Al8CoFeMn2 (space group I4/mmm) was studied in PBEsol+SOC, where its magnetic moment per atom equals 0.21 μ_B/atom.
VFe3 (space group Pm-3m) (+1% uniaxial strain along [111], other dimensions held) was studied in r2SCAN meta-GGA (remark: doubtful), where its magnetic moment per atom equals 1.19 μ_B/atom.
MgScCo4 (space group F-43m) was studied in r2SCAN meta-GGA, where its magnetic moment per atom equals 0.94 μ_B/atom.
RhCoCs2S4 (space group Imm2) was studied in DFT (PBEsol), where its magnetic moment per atom equals 0.07 μ_B/atom.
Within PBEsol+SOC, NdInOSe2 (space group P4/nmm) (at 4.5 GPa) is found to have a magnetic moment per atom of 0.56 μ_B/atom.
AlB2-type manganese diboride (+3.38% shear, axes [0001] and [11-20]) was studied in r2SCAN meta-GGA, where its magnetic moment per atom equals 0.00 μ_B/atom. When unstrained MnB2 (P6/mmm) is measured, the saturation moment per atom is 0.19 μB (per Mn atom, corrected for Mn3B4 impurity).
Within HSE06 hybrid DFT, ErNaO2 (space group I4_1/amd) is found to have a magnetic moment per atom of 0.75 μ_B/atom.
Within PBE0, Cd2MnS3 (space group P63mc) (+1% biaxial strain in the (11-20) plane) (remark: not the ground state) is found to have a magnetic moment per atom of 0.83 μ_B/atom.
Rh3Nb2Mn (space group P4/mmm) was studied in DFT (PBEsol) (remark: not the ground state), where its magnetic moment per atom equals 0.62 μ_B/atom.
Within r²SCAN+rVV10, Mn3Te4 (space group R-3m) is found to have a magnetic moment per atom of 1.86 μ_B/atom.
Within DFT (PBEsol), Sr2CrO2Cl2 (space group I4/mmm) (on the lattice of Sr2CoO2Cl2) is found to have a magnetic moment per atom of 0.57 μ_B/atom.
Within r²SCAN+SOC, L12 Mn3Ge (+2.4% uniaxial deformation along [001]) is found to have a magnetic moment per atom of 2.36 μ_B/atom. As measured, unstrained Mn3Ge (D0_22, I4/mmm) has a saturation moment per atom of 0.23 μB (298 K, composition Mn3.4Ge).
Within r2SCAN meta-GGA, Na2MoBr6 (space group R-3) (-4.5% uniaxial strain along [11-20]) is found to have a magnetic moment per atom of 0.22 μ_B/atom.
InFeF6 (space group R-3) was studied in r²SCANh (remark: not the ground state), where its magnetic moment per atom equals 0.62 μ_B/atom.
CmNi2 (space group Fd-3m) was studied in LDA (VWN), where its magnetic moment per atom equals 0.00 μ_B/atom.
Within PBEsol+SOC, CrW2Si2C5 (space group P3m1) (constrained to the W2HfSi2C5 lattice) is found to have a magnetic moment per atom of 0.16 μ_B/atom.
In2NiCo2 (space group R3m) (constrained to the Co2NiAl2 lattice) was studied in DFT (PBEsol), where its magnetic moment per atom equals 0.34 μ_B/atom.
Within r2SCAN meta-GGA, Cu2Sb-type MnAlGe (space group P4/nmm) (+2% uniaxial strain along [001]) is found to have a magnetic moment per atom of 0.80 μ_B/atom. Experiment gives unstrained MnAlGe (Cu2Sb type, P4/nmm) a saturation moment per atom of 0.567 μB.
Cu2FeCd3O6 (space group C2/m) was studied in LDA+SOC, where its magnetic moment per atom equals 0.28 μ_B/atom.
Within DFT-LDA, Co3FeS4 (space group I-42m) is found to have a magnetic moment per atom of 0.00 μ_B/atom.
Pb2Mn2Y (space group I4/mmm) was studied in r²SCAN+SOC (remark: not the ground state), where its magnetic moment per atom equals 1.60 μ_B/atom.
Within PBEsol+SOC, diiron silicide (space group P-3m1) (-0.5% biaxial strain parallel to (0001)) is found to have a magnetic moment per atom of 0.67 μ_B/atom.
ZnMnSe2 (space group R-3m) was studied in DFT (PBEsol) (remark: not the ground state), where its magnetic moment per atom equals 1.21 μ_B/atom.
CaCoAuGe2 (space group F222) was studied in HSE06 hybrid DFT, where its magnetic moment per atom equals 0.40 μ_B/atom.
Ba2CuTeO6 (space group I4/mmm) was studied in PBEsol+SOC, where its magnetic moment per atom equals 0.08 μ_B/atom.
Pt3Fe (space group P4/mmm) was studied in DFT-LDA, where its magnetic moment per atom equals 0.00 μ_B/atom. Measurements on Fe0.25Pt0.75 (alloy, Fm-3m) find a saturation moment per atom of 0.94 μB (4.2 K, magnetization).
Within optB88-vdW+U+SOC, Co2P2O7 (space group C2/m) is found to have a magnetic moment per atom of 0.54 μ_B/atom.
ZrNi2Sn (space group Fm-3m) (on the lattice of NbNi2Sn) was studied in r2SCAN meta-GGA, where its magnetic moment per atom equals 0.00 μ_B/atom.
GaCoTi2 (space group F-43m) was studied in DFT-LDA, where its magnetic moment per atom equals 0.49 μ_B/atom.
Within r2SCAN meta-GGA, AuRh2Co (space group I-4m2) is found to have a magnetic moment per atom of 1.04 μ_B/atom.
Mn2LaGe2N (space group Cmmm) (+2% biaxial strain parallel to (001)) was studied in DFT (PBEsol), where its magnetic moment per atom equals 0.00 μ_B/atom.
Ba2OsBiO6 (space group R-3) (-0.75% uniaxial strain along [1-100]) was studied in HSE06 hybrid DFT (remark: not the ground state), where its magnetic moment per atom equals 0.30 μ_B/atom.